{"compound": "Pt₂NiAgAl₆", "space_group": "P3m1", "method": "DFT-r2SCAN", "a [Å]": 4.195, "c lattice constant [Å]": 10.30, "density [g/cm3]": 7.602, "mean nearest-neighbour distance [Å]": 2.501}
{"compound": "Ga₂Al₄P₅As", "space_group": "Cm", "method": "DFT-r2SCAN", "a [Å]": 12.90, "b lattice parameter [Å]": 3.889, "c lattice constant [Å]": 10.99, "density [g/cm3]": 3.176, "mean nearest-neighbour distance [Å]": 2.371, "conventional-cell β [degrees]": 115.2}
{"compound": "C₂₀H₂₈Br₂O₄", "space_group": "P2₁/c", "system": "at 4 GPa", "method": "HSE06+D3", "a [Å]": 6.497, "b lattice parameter [Å]": 12.73, "c lattice constant [Å]": 10.96, "density [g/cm3]": 1.921, "mean nearest-neighbour distance [Å]": 1.187, "distance from bromine to the closest atom in its first coordination shell [Å]": 1.857}
{"compound": "Ti₄GaC₃ MAX phase", "system": "-2% biaxial strain in the (0001) plane", "method": "DFT-r2SCAN", "a [Å]": 3.022, "c lattice constant [Å]": 23.42, "density [g/cm3]": 5.329, "mean nearest-neighbour distance [Å]": 2.175, "distance from gallium to the closest atom in its first coordination shell [Å]": 2.814, "longest Ga bond length in the first coordination shell [Å]": 3.022, "experimental value": "unstrained Ti4GaC3 (P63/mmc): a = 3.069, c = 23.44 Å (single crystal, single-crystal X-ray diffraction)"}
{"compound": "Ag₂ZnSiS₄", "space_group": "Pc", "system": "at 6 GPa", "method": "DFT-HSE06", "a [Å]": 6.314, "b lattice parameter [Å]": 6.389, "c lattice constant [Å]": 9.927, "density [g/cm3]": 4.658, "mean nearest-neighbour distance [Å]": 2.214, "distance from zinc to the closest atom in its first coordination shell [Å]": 2.280, "experimental value": "Ag2ZnSiS4 (monoclinic, Pc) at ambient pressure: density = 4.366 g/cm³ (calculated from X-ray cell)"}
{"compound": "C₁₃H₆F₄O₄S", "space_group": "P2₁2₁2₁", "method": "rVV10", "a [Å]": 6.151, "b lattice parameter [Å]": 7.351, "c lattice constant [Å]": 26.28, "density [g/cm3]": 1.869, "mean nearest-neighbour distance [Å]": 1.281, "experimental value": "a = 6.252, b = 7.372, c = 26.471 Å (120 K, diffraction, on the paper's own axes)"}
{"compound": "CH3Cl3Sn", "space_group": "Pnma", "method": "HSE06+D3", "a [Å]": 6.393, "b lattice parameter [Å]": 10.06, "c lattice constant [Å]": 10.65, "density [g/cm3]": 2.329, "mean nearest-neighbour distance [Å]": 1.679, "distance from hydrogen to the closest atom in its first coordination shell [Å]": 1.087, "experimental value": "a = 6.411, b = 9.564, c = 10.637 Å (293 K, diffraction, on the paper's own axes)"}
{"compound": "B₅PAs₃Sb", "space_group": "R3m", "method": "DFT-HSE06", "a [Å]": 3.407, "c lattice constant [Å]": 41.80, "density [g/cm3]": 5.115, "mean nearest-neighbour distance [Å]": 2.048, "distance from arsenic to the closest atom in its first coordination shell [Å]": 2.036, "longest As bond length in the first coordination shell [Å]": 2.085}
{"compound": "C₂₂H₁₈Cl₂N₂Pd", "space_group": "P1̄", "system": "at 6 GPa", "method": "r²SCAN+D3(BJ)", "a [Å]": 6.085, "b lattice parameter [Å]": 6.319, "c lattice constant [Å]": 10.01, "density [g/cm3]": 2.213, "mean nearest-neighbour distance [Å]": 1.191, "distance from palladium to the closest atom in its first coordination shell [Å]": 1.997, "experimental value": "C22H18Cl2N2Pd (P-1): a = 6.586, b = 7.314, c = 10.724 Å (single crystal, 200 K, single-crystal X-ray diffraction, on the paper's own axes)"}
{"compound": "WMo₂Se₆", "space_group": "P6̄m2", "system": "+3% biaxial strain in the (0001) plane", "method": "HSE06+D3", "a [Å]": 3.362, "c lattice constant [Å]": 20.05, "density [g/cm3]": 7.189, "mean nearest-neighbour distance [Å]": 2.530, "distance from tungsten to the closest atom in its first coordination shell [Å]": 2.534, "longest W bond length in the first coordination shell [Å]": 2.534}
{"compound": "LiBa₂AgP₂", "space_group": "P6̄m2", "method": "DFT-PBEsol", "a [Å]": 4.459, "c lattice constant [Å]": 8.729, "density [g/cm3]": 4.987, "mean nearest-neighbour distance [Å]": 2.838}
{"compound": "HfZrTi2Si8", "space_group": "Pm", "method": "DFT-r2SCAN", "a [Å]": 7.215, "b lattice parameter [Å]": 3.608, "c lattice constant [Å]": 7.323, "density [g/cm3]": 5.301, "mean nearest-neighbour distance [Å]": 2.523, "conventional-cell β [degrees]": 104.2}